{"formula": "V4S3Se2Te3", "sg": "P3m1", "xc": "PBE+D3(BJ)", "formation energy [eV per atom]": -0.62}
{"formula": "TiO2", "sg": "P3_221", "case": "biaxial ε_∥ = -1.6%, (0001) plane", "xc": "GFN1-xTB (tight binding)", "theoretical bandgap [eV]": 3.12, "experimental value": "unstrained TiO2 (anatase, I41/amd): band gap 3.2 eV (bulk)"}
{"formula": "V3S4", "sg": "C2/m", "xc": "GGA-PBEsol", "mean distance between the S site and its first-shell neighbors [Å]": 2.388}
{"formula": "ordered PbTe0.5S0.5", "sg": "Cm", "xc": "PET-OMat-S (machine-learned potential)", "formation energy [eV per atom]": -0.45}
{"formula": "NbAs", "sg": "I41md", "case": "+1.5% biaxial strain in the (100) plane", "xc": "GGA-PBE", "strain-induced change in total energy [meV atom⁻¹]": 5.761, "avg. in-plane stress (+ = tension) [GPa]": 3.449}
{"formula": "B5N2Sb3", "sg": "Imm2", "xc": "PET-MAD-S 1.6 (machine-learned potential)", "lowest ω_opt(Γ) (< 0 if imaginary) [cm⁻¹]": -417.2}
{"formula": "Cd5S4Se", "sg": "R3m", "xc": "PET-MAD-S 1.6 (machine-learned potential)", "V/N [Å³/atom]": 26.0}
{"formula": "hexagonal diamond Si", "case": "biaxial ε_∥ = -0.5%, (10-10) plane", "xc": "DFT-LDA", "remark": "without LO-TO splitting", "top zone-centre optical mode [cm⁻¹]": 519, "experimental value": "unstrained Si (4-layer polytype, P63/mmc): highest zone-centre phonon 516 cm⁻¹ (powder, Raman at room temperature)"}
{"formula": "TiNbWN3", "sg": "Pm", "xc": "MACE-MPA-0 (machine-learned potential)", "V/N [Å³/atom]": 10.1}
{"formula": "YScSi2O7", "sg": "C2", "case": "biaxial ε_∥ = +1.2%, (001) plane", "xc": "GGA-PBEsol", "effective mass of electrons [m₀]": 1.86}
{"formula": "CrNbN2", "sg": "Fd-3m", "xc": "GGA-PBEsol", "Poisson's ratio (Hill)": 0.326, "isotropic aggregate V_P [km/s]": 7.811, "S-wave velocity of the polycrystalline material [km/s]": 3.973, "Debye temperature derived from elastic moduli [K]": 626.1}
{"formula": "RuCoNi", "sg": "P3m1", "case": "+3% biaxial strain in the (0001) plane, other dimensions held", "xc": "GGA-PBE", "magnetic moment per atom [μB/atom]": 0.65}